First-principles data

With r²SCAN, we obtain for stannite-type Cu$_{2}$CdSnSe$_{4}$ a V/N of 24.5 Å³ per atom. Measurements on it find a volume of 24.26 Å³/atom (diffraction).
With r2SCAN+rVV10, we obtain for triclinic Li$_{2}$ZnGeTeS$_{3}$ [No. 1] a V/N of 21.8 Å³ per atom.
Calculations on rhombohedral YSbSe$_{3}$ [No. 160] with r2SCAN+rVV10 yield a V/N of 27.7 Å³ per atom.
With r²SCAN, we obtain for monoclinic Pd$_{8}$Au$_{3}$ [No. 12] a V/N of 15.6 Å³ per atom.
With r²SCAN, we obtain for Mg32CrPt16Sn15 [Fmm2] a V/N of 19.4 Å³ per atom.
With r2SCAN+D4, we obtain for trigonal ZrSeS [No. 156] a V/N of 24.6 Å³ per atom.
Calculations on tetragonal Cs$_{3}$Ca$_{2}$Cl$_{7}$ [No. 139] with r2SCAN+rVV10 yield a V/N of 33.1 Å³ per atom.
With r2SCAN+rVV10, we obtain for monoclinic AgIrTe$_{4}$ [No. 10] a V/N of 26.5 Å³ per atom.
With r²SCAN, we obtain for orthorhombic NbCoGe [No. 62] a V/N of 14.0 Å³ per atom.
With r²SCAN, we obtain for trigonal Mn$_{2}$Co$_{3}$Al [No. 164] a V/N of 11.4 Å³ per atom.
With r2SCAN+rVV10, we obtain for orthorhombic K$_{2}$SnBi [No. 57] a V/N of 36.4 Å³ per atom.
Calculations on orthorhombic TbSnGe [No. 63] with r²SCAN yield a V/N of 23.9 Å³ per atom.
With r²SCAN, we obtain for hexagonal Ti$_{6}$Ga$_{2}$P [No. 189] a V/N of 15.9 Å³ per atom.
With r2SCAN+U, we obtain for triclinic CaFeP$_{2}$O$_{7}$ [No. 2] a V/N of 11.6 Å³ per atom.
Calculations on orthorhombic CaTi$_{2}$O$_{5}$ [No. 59] with r²SCAN yield a V/N of 12.8 Å³ per atom.
Calculations on orthorhombic La$_{4}$Ni$_{3}$Ir [No. 25] with LDA yield a V/N of 21.4 Å³ per atom.
Calculations on triclinic Sr$_{16}$Mn$_{7}$RhMo$_{8}$O$_{48}$ [No. 1] with r2SCAN+U yield a V/N of 12.8 Å³ per atom.
With r²SCAN, we obtain for Pr2AuP3 [Pnma] a V/N of 22.4 Å³ per atom. Experimentally, Pr2AuP3 (Pnma) has a volume of 21.60 Å³/atom (diffraction).
With r2SCANh, we obtain for Sr16Y7Bi8SnO48 [P-1] a V/N of 14.7 Å³ per atom.
Calculations on Ti5Si3 [I4/mcm] with r²SCAN yield a V/N of 15.2 Å³ per atom. In the lab, Ti5Si3 (P63/mcm) shows a volume of 15.57 Å³/atom (diffraction).
With r2SCAN+rVV10, we obtain for 1T-TiSe$_{2}$ a V/N of 22.1 Å³ per atom. Experiment gives it a volume of 21.60 Å³/atom (diffraction).
With r²SCAN, we obtain for tetragonal Hf$_{3}$Pd$_{5}$ [No. 123] a V/N of 17.2 Å³ per atom.
Calculations on ullmannite (NiSbS) with r2SCAN+rVV10 yield a V/N of 17.2 Å³ per atom. Experimentally, NiSbS (P213) has a volume of 17.41 Å³/atom (diffraction).
Calculations on Zn2SnO4 [Pbam] with r2SCAN+rVV10 yield a V/N of 11.4 Å³ per atom.